First-principles data

Within r²SCAN, MgZnCd2Te4 in Cm, monoclinic (+1.5% biaxial strain in the (010) plane) is found to have a V/N of 33.7 Å³/atom.
Within r²SCAN, Sn3As2S6 in P-3, trigonal is found to have a V/N of 25.6 Å³/atom.
YSc5WO12 in P1, triclinic (+2% biaxial strain in the (001) plane) was studied in r²SCAN, where its V/N equals 12.0 Å³/atom.
MnGa in P213, cubic was studied in GGA-PBEsol, where its V/N equals 13.0 Å³/atom.
Ti4IrAu in P4/mmm, tetragonal was studied in optB88-vdW, where its V/N equals 16.3 Å³/atom.
Ti3S3Se2Te in R3, rhombohedral (+1.2% uniaxial strain along [0001]) was studied in HSE06+D3(BJ), where its V/N equals 20.1 Å³/atom.
ordered Sn0.5Ge0.25Si0.25 in Pmm2, orthorhombic (+1.5% biaxial strain in the (001) plane) was studied in GFN1-xTB (tight binding), where its V/N equals 27.9 Å³/atom.
InGa3Se4I4 in P1, triclinic was studied in HSE06+D3(BJ), where its V/N equals 30.6 Å³/atom.
RuIr3 in Pm-3m, cubic was studied in vdW-DF3-opt2, where its V/N equals 14.1 Å³/atom.
Within SevenNet-l3i5 (machine-learned potential), TiV2CN2 in Cm, monoclinic is found to have a V/N of 9.3 Å³/atom.
Within PET-OMAD-S (machine-learned potential), Ga3AlPAs3 in Pmm2 is found to have a V/N of 22.1 Å³/atom.
Within GGA-PBEsol, chalcopyrite magnesium silicon arsenide (+1.5% biaxial strain in the (001) plane) is found to have a V/N of 23.4 Å³/atom.
HfTiMnIr in P4mm, tetragonal was studied in MACE-MPA-0 (machine-learned potential), where its V/N equals 15.2 Å³/atom.
Within r2SCAN+SOC, CdBe7S5Se3 in P3m1, trigonal is found to have a V/N of 16.7 Å³/atom.
Within PBEsol+D3, Li12SbAs3 in Pm-3m is found to have a V/N of 14.3 Å³/atom.
Within MACE-MPA-0 (machine-learned potential), CoNi5 in P4/mmm (+0.8% uniaxial strain along [110]) is found to have a V/N of 11.0 Å³/atom.
Within SG4, Ba4Zn4SiGePb2 in Imm2, orthorhombic is found to have a V/N of 29.1 Å³/atom.
Within GGA-PBEsol, CdIn2GeSbAs3 in Cm (-0.75% uniaxial strain along [010]) is found to have a V/N of 28.0 Å³/atom.
AgTlI4 in I-4 (at 3 GPa) was studied in GGA-PBEsol, where its V/N equals 33.5 Å³/atom.
Ti3InO in Pm-3m, cubic was studied in MACE-MPA-0 (machine-learned potential), where its V/N equals 14.8 Å³/atom.
Within HSE, La3RuZn2 in P4/mmm, tetragonal is found to have a V/N of 25.5 Å³/atom.
Within rMS-RPBEl, As2O2Te in I4/mmm, tetragonal is found to have a V/N of 15.8 Å³/atom.
Within SevenNet-l3i5 (machine-learned potential), Ga3AlP3Sb in Cm, monoclinic is found to have a V/N of 22.7 Å³/atom.
Within WC, TaZn in P4/mmm, tetragonal is found to have a V/N of 15.3 Å³/atom.
ZrAl3-type Pd3In in I4/mmm was studied in PET-OMat-S (machine-learned potential), where its V/N equals 16.4 Å³/atom.
In3AlN2SbP in Cm was studied in GGA-PBEsol, where its V/N equals 20.5 Å³/atom.
HHgCl3 in P-1, triclinic (at 3 GPa) was studied in SCAN+rVV10, where its V/N equals 20.7 Å³/atom.
Hf4N4At3Br in Fmm2, orthorhombic was studied in rVV10, where its V/N equals 24.7 Å³/atom.
Within r²SCAN, MoGeSi in I4mm, tetragonal is found to have a V/N of 14.2 Å³/atom.
Within LDA, VRh3 in Pm-3m is found to have a V/N of 13.0 Å³/atom. As measured, it has a volume of 13.66 Å³/atom (diffraction).
Within HSE, B11 TiAg in P4/nmm, tetragonal is found to have a V/N of 17.3 Å³/atom. Measurements on TiAg (P4/mmm) find a volume of 17.17 Å³/atom (diffraction).
anatase-type zirconia in I41/amd, tetragonal was studied in r²SCAN, where its V/N equals 14.4 Å³/atom. As measured, ZrO2 (P21/c) has a volume of 11.73 Å³/atom (298 K, diffraction).